Calculated properties

[PBE+D3] dolerophanite (Cu2O(SO4)): unit-cell parameter a = 9.379 Å, unit-cell parameter b = 6.352 Å, length of lattice vector c = 7.715 Å, β = 122.51 ° [measured: a = 9.355, b = 6.312, c = 7.628 Å (monoclinic dolerophanite, C2/m setting, x-ray diffraction, on the paper's own axes)]
[DFT-PBE] CoP3 skutterudite: bulk modulus B = 150 GPa [measured: bulk modulus = 152 GPa (skutterudite)]
[HSE06+D3] CsVO3 (Pbcm): formation energy per atom = -2.41 eV/atom
[LAK] Ti5Si3 (P63/mcm): isotropic modulus of rigidity = 106 GPa, isotropic Young's modulus = 258 GPa, Poisson's ratio of a randomly oriented polycrystal = 0.213, C11 = 307 GPa, C12 = 115 GPa, C13 = 54.2 GPa [measured: shear modulus = 96 GPa (single crystal, Hill average of elastic constants measured by resonance), Young's modulus = 235 GPa (polycrystal, nanoindentation at 50 mN), Poisson's ratio = 0.22 (hexagonal D88 (Mn5Si3 type), single crystal, derived from measured single-crystal elastic constants), C11 = 285 GPa (hexagonal Ti5Si3, 298 K), C12 = 106 GPa (single crystal, rectangular parallelepiped resonance), C13 = 53 GPa]
[B3LYP] CsCl-type HoRh (remark: 4f moments left out): total magnetic moment per atom = 0.00 Bohr magnetons per atom
[SCAN] C15 NdPt2: average volume per atom = 18.9 Å³/atom [measured: volume = 18.98 Å³/atom (diffraction)]
[G0W0 from r2SCAN] KNb3O8 (Cmcm), based on the r2SCAN crystal structure: calculated band gap = 4.59 eV [measured: optical gap = 3.06 eV (solid-state synthesis, photocatalyst powder)]
[DFT (r2SCAN)] FePS3 (C2/m): formation energy per atom = -0.42 eV/atom
[BLYP] Mn3B4 (Immm): formation energy per atom = -0.28 eV/atom [measured: formation enthalpy = -236.4 kJ/mol, or -0.35 eV/atom (orthorhombic, 298 K)]
[BLYP] UN (Fm-3m): unit-cell parameter a = 4.957 Å [measured: a = 4.88 Å (face-centred cubic)]
[B3LYP] half-Heusler LuPtBi (F-43m): unit-cell parameter a = 6.724 Å [measured: a = 6.586 Å (295 K, powder X-ray diffraction refinement)]
[r2SCAN+D4] tetragonal SrMoO4 (remark: the highest of several in any direction): ν_LO(Γ) = 920 cm-1
[DFT (LDA)] YCrO4 (I41/amd): bulk modulus B = 150 GPa [measured: bulk modulus = 136 GPa (zircon, powder, 300 K, high-pressure XRD)]
[r2SCANh] Nb2SnC MAX phase: C33 = 288 GPa, C44 = 119 GPa, C66 = 85.0 GPa
[vdW-DF3-opt2] KV2O4(IO3)3 (Ima2): calculated E_g (direct) = 1.47 eV
[revPBE+D3] K3Ta2AsS11 (Cc): unit-cell parameter a = 14.211 Å, unit-cell parameter b = 12.184 Å, length of lattice vector c = 9.335 Å, β = 100.11 °
[DFT-PBEsol] CdI2-type GeI2 (P-3m1): formation energy per atom = -0.34 eV/atom [measured: formation enthalpy = -92 kJ/mol (298 K)]
[vdW-DF2] chalcocyanite (CuSO4): spin magnetic moment of Cu = 0.58 μ_B [measured: ordered moment = 1 μB (for Cu, roughly, by neutron diffraction)]
[DFT-PBE] Pr2Te4O11 (C2/c): unit-cell parameter a = 12.869 Å, unit-cell parameter b = 5.342 Å, length of lattice vector c = 16.783 Å, β = 104.36 °
[AM05] theta-CuAl2: formation energy per atom = -0.16 eV/atom [measured: formation enthalpy = -9.75 kcal/mol (298 K)]
[HSEsol] RbBa2P5O15 (Pc): unit-cell parameter a = 8.648 Å, unit-cell parameter b = 7.293 Å, length of lattice vector c = 13.853 Å, β = 128.49 °
[r2SCAN+rVV10] L12 Zr3Al: energy required to separate the solid into free neutral atoms = 5.73 eV/atom
[vdW-DF3-opt2] LiSrBO3 (P21/c): average volume per atom = 11.7 Å³/atom [measured: volume = 11.64 Å³/atom (diffraction)]
[BLYP] RbCuZrS3 (Cmcm): unit-cell parameter a = 3.865 Å, unit-cell parameter b = 15.249 Å, length of lattice vector c = 10.051 Å [measured: a = 3.76 Å (single crystal, 293 K, single-crystal X-ray diffraction, on the paper's own axes)]
[hybrid DFT (HSE06)] Heusler Ru2TiSn (Fm-3m): unit-cell parameter a = 6.224 Å
[LAK] antifluorite Rb2S (Fm-3m): average volume per atom = 38.7 Å³/atom [measured: volume = 37.31 Å³/atom (diffraction)]
[DFT (r2SCAN)] Tl3AsS4 fangite: formation energy per atom = -0.39 eV/atom
[BLYP] CdSiP2 (I-42d): formation energy per atom = -0.24 eV/atom [measured: formation enthalpy = -108.8 kJ/mol, or -0.2819 eV/atom]
[DFT-PBEsol] spinel Er2CdS4: average volume per atom = 24.1 Å³/atom [measured: volume = 24.42 Å³/atom (diffraction)]
[HSE06+D3] Gd(NO3)(OH)2 (P21) (remark: in its own antiferromagnetic order): total magnetic moment per atom = 0.00 Bohr magnetons per atom
[DFT (LDA)] MnGa4 (Im-3m): spin magnetic moment of Mn = 0.79 μ_B [measured: ordered moment = 0.8 μB (for Mn, at 1.5 K, by neutron powder diffraction, on a polycrystal)]
[optB86b-vdW] NaInO2 (R-3m): formation energy per atom = -1.79 eV/atom